With PET-MAD-S 1.6+D3(BJ) (machine-learned potential), we obtain for a 2D sheet of W2Mo2S5Se3 (Cm) (2-layer) a cleaving energy of 0.5 J m-2. With MACE-MPA-0 (machine-learned potential), we obtain for a Cl substitutional on S (ClS) in cubic zirconium oxide sulfide (1 of 8 replaced) a ΔE_sub of -0.1 eV. Calculations on tungsten diphosphide(010) (Cmc21) (22.3 Å thick film) with BLYP yield a density of states within about 0.2 eV of the Fermi energy of 0.289 states/eV per atom. With SevenNet-l3i5 (machine-learned potential), we obtain for rutile VO2 (P42/mnm) (remark: doubtful: it relaxed to a cell whose proportions differ from the given one's by over 8%) a mean atomic volume of 10 Å³ per atom. Experiment gives it a volume of 9.77 Å³/atom (diffraction). With LDA, we obtain for Nb2AsP (Imm2) (remark: doubtful) a density of states within about 0.2 eV of the Fermi energy of 0.177 states/eV per atom and an avg. Fermi velocity v_F of 3.119 10⁵ m/s. With PBE, we obtain for the (001) surface of C49 TiSi2 (Cmcm) (3.6 Å film) an average nearest-neighbour interatomic distance of 2.457 Å, a film thickness measured between the outermost atomic centers of 2.027 Å and a shortest nearest-neighbor distance of 2.371 Å. Calculations on the (10-10) surface of ZnAl2 (P-3m1) (12.1 Å film) with MACE-MPA-0 (machine-learned potential) yield an E_surf of 0.8 J m-2. Calculations on a B substitutional on C (BC) (site 6 of 6) in SnSi5C6 (P3m1) (1 of 24 replaced) with PBEsol (remark: doubtful) yield a ΔE_sub of 0.8 eV. With PET-OMat-S (machine-learned potential), we obtain for Mn2SiGe (P21) a mean atomic volume of 13 Å³ per atom. With PBEsol, we obtain for ZrCuSiAs (P4/nmm) a density of states within about 0.4 eV of the Fermi energy of 0.207 states/eV per atom. With PBEsol, we obtain for S substituting for Ge (next to 3 Ge and 1 Si) in SiGe (R-3m) (1 in 16) a calculated HOMO-LUMO energy gap ΔE_HL of 0.000 eV. With LDA, we obtain for NaCrSe2(11-20) (R-3m) (5.7 Å thick film) (remark: doubtful: it includes the strain energy of another functional's geometry) an E_surf of 0.9 J m-2. Calculations on a neutral H interstitial defect (H_{i}) in TiVCN (R3m) (28 atoms per supercell) with r²SCAN+rVV10 yield a density of states within about 0.4 eV of the Fermi energy of 0.414 states/eV per atom. With r2SCAN, we obtain for the neutral O self-interstitial (O_{i}) in Rb2O6IBr (R3m) (30 atoms per supercell) a largest atomic shift in the host crystal of 0.746 Å. Calculations on Ga2AlNAs2 (I-4m2) with PBEsol+D3(BJ) (remark: doubtful: it includes the strain energy of another functional's geometry) yield an E_f of -0.2 eV atom⁻¹. Calculations on a (100) film of W2MoSi6 (about 12 Å thick ({112} on the underlying tetragonal axes), with Al for the outermost Si) with PBEsol yield an average nearest-neighbour interatomic distance of 2.544 Å, a height difference Δz between the highest and lowest atoms of 11.29 Å and a d_NN between a substituted site and the rest of the film of 2.641 Å. With LDA, we obtain for a N substitutional on O (NO) (site 1 of 2) in Rb3TaO8 (I-42m) (1 of 16 replaced) a lattice parameter a of 6.957 Å, a c-axis length of 7.695 Å, a mean dopant–nearest-neighbour distance of 1.368 Å and a volumetric strain based on volume per atom of 0.957 %. Calculations on Mo2S3Se (Pmn21) with PW91 yield a calculated max. energy gap near E_F of 0.770 eV and a calculated HOMO-LUMO energy gap ΔE_HL of 0.770 eV. Experiment gives Mo2S3Se (alloy, P63/mmc) an optical gap of 1.79 eV (1 layer, photoluminescence). Calculations on a neutral Na interstitial in Na2SeO4 (Fddd) (28-atom cell) with HSEsol (remark: doubtful) yield a calculated max. energy gap near E_F of 1.988 eV. Calculations on RbAlGeO4 (P63) with PBE yield an E_f of -2.3 eV atom⁻¹. Calculations on the neutral Se self-interstitial (Se_{i}) in Zn6S2Se3Te (Pm) (24 atoms per supercell) with r2SCAN yield a calculated max. energy gap near E_F of 1.401 eV and a calculated HOMO-LUMO energy gap ΔE_HL of 1.401 eV. Calculations on Ni2PAs(010) (C2/m) (5.2 Å thick film) with RPBE yield a calculated bandgap energy of 0.0 eV. Calculations on marcasite iron ditelluride(110) (Pnnm) (11.9 Å thick film) with r2SCAN (remark: doubtful) yield a vacuum work function of 4.9 eV. With PBEsol, we obtain for BaNi2As2(001) (C2/m) (11.7 Å thick film) an average nearest-neighbour interatomic distance of 2.481 Å, a film thickness measured between the outermost atomic centers of 10.66 Å and a shortest nearest-neighbor distance of 2.255 Å.